DFT results

Calculations on Bi2Ge4Se5S2 (Cm) with HSE06 yield a computed lowest direct bandgap of 0.76 eV.
With HSE06, we obtain for LiZn$_{2}$GaO$_{4}$ (I$\bar{4}$2m, #121) a computed lowest direct bandgap of 3.60 eV and a computed E$_{g}$^SOC of 3.60 eV.
Calculations on monoclinic LiVO$_{3}$ with HSE06 yield a computed lowest direct bandgap of 4.74 eV. When it is measured, the band gap is 3.1 eV (powder, 295 K, diffuse reflectance).
With HSE06, we obtain for RbUSbO$_{6}$ (P4$_{1}$, #76) a computed lowest direct bandgap of 3.56 eV.
Calculations on YP3N6 (Fdd2) with HSE06 yield a computed lowest direct bandgap of 4.91 eV, a computed E$_{g}$^SOC of 4.62 eV, a density ρ of 3.52 g/cm3 and a formation energy with respect to competing phases of 43 meV per atom.
With HSE06, we obtain for LaSF (P4/nmm, #129) a computed lowest direct bandgap of 2.41 eV. In the lab, it shows a band gap of 2.71 eV (powder, diffuse reflectance).
With HSE06, we obtain for Ti$_{5}$WO$_{13}$ (P$\bar{1}$, #2) a computed lowest direct bandgap of 3.57 eV, a computed E$_{g}$^SOC of 3.54 eV, a density ρ of 5.19 g/cm3 and a formation energy with respect to competing phases of 43 meV per atom.
Calculations on La2Be2O5 (C2/c) with HSE06 yield a computed lowest direct bandgap of 5.70 eV and a computed E$_{g}$^SOC of 5.67 eV.